C₄PtSi₄Sn in P3m1 | PBEsol | volume 13 Å³ per atom
BeC₄HgN₄S₄ in I4̄ | r²SCAN+SOC | volume 19 Å³ per atom
CdMg₂Sc₆Zn₃ in Cmmm | PET-MAD-S 1.6 (machine-learned potential) | volume 21 Å³ per atom
AgC₂Rb in P4/mmm | r2SCAN | volume 27 Å³ per atom
C₄SiTaV₂ in P3m1, +2% biaxial strain in the (10-10) plane | r²SCAN+SOC | volume 12 Å³ per atom
LaNiPdZn in R3m | LDA | volume 18 Å³ per atom
RbLi2As in Fm-3m | PET-MAD-S 1.6 (machine-learned potential) | volume 22 Å³ per atom
AgGaHfPd in F4̄3m | HSE06 | volume 17 Å³ per atom
MgPb₃S₆Sn₂ in P3m1 | PBEsol | volume 24 Å³ per atom
InAg2Sb in R-3m | PET-OMat-S (machine-learned potential) (remark: doubtful: it relaxed to a cell whose proportions differ from the given one's by over 8%) | volume 23 Å³ per atom
KLi6PO6 in R-3m | PBEsol | volume 9 Å³ per atom
YScCu in P4/nmm | optB88-vdW | volume 23 Å³ per atom
CdInPSe in R3m | r2SCAN | volume 27 Å³ per atom
KSmTe₂ in R3̄m | SevenNet-l3i5 (machine-learned potential) | volume 37 Å³ per atom
NbRuSi in I4mm | r²SCAN+D3(BJ)-ATM | volume 14 Å³ per atom
Bi₂CsMg₄Sb in P4/mmm | r²SCAN+D3(BJ)-ATM | volume 32 Å³ per atom
Ga₄SrY in I4̄m2 | LDA | volume 22 Å³ per atom
AgPdScZn in F4̄3m | HSE03+SOC | volume 17 Å³ per atom
Ca4MgTe5 in Immm, +1% biaxial strain in the (001) plane | r2SCAN | volume 32 Å³ per atom
AlAuHf in P6̄m2 | r²SCAN+rVV10 | volume 18 Å³ per atom
Co₃GaSc₂ in R3̄m, at 2.5 GPa | optPBE-vdW | volume 14 Å³ per atom
VRh2Pt in Ama2 | r²SCAN+D3(BJ)-ATM+SOC | volume 14 Å³ per atom
CuMo₂Pt in Pmm2 | LDA | volume 14 Å³ per atom
HfMnNiTi in P4mm | PBEsol | volume 14 Å³ per atom
Cu₂LaLuO₂Te₂ in P4mm | PBEsol | volume 19 Å³ per atom
ZnAl2SeTe3 in P1 | PBEsol | volume 28 Å³ per atom
Al₂HfNi₄Zr in P6̄m2 | r2SCAN | volume 14 Å³ per atom
Ag₄GeSiTe₆ in Cm | HSE06 | volume 31 Å³ per atom
CoLaO₃ in R3̄c | MACE-MPA-0 (machine-learned potential) | volume 12 Å³ per atom; vs measured: CoLaO3 (Pm-3m): volume 11.15 Å³/atom (diffraction)
BiMg₃N in Pm3̄m, at 10 GPa | PBEsol | volume 15 Å³ per atom
AgCu₄Rh in P4/mmm | PBEsol | volume 13 Å³ per atom
LaLuO₈V₂ in I4̄m2 | HSE06 | volume 14 Å³ per atom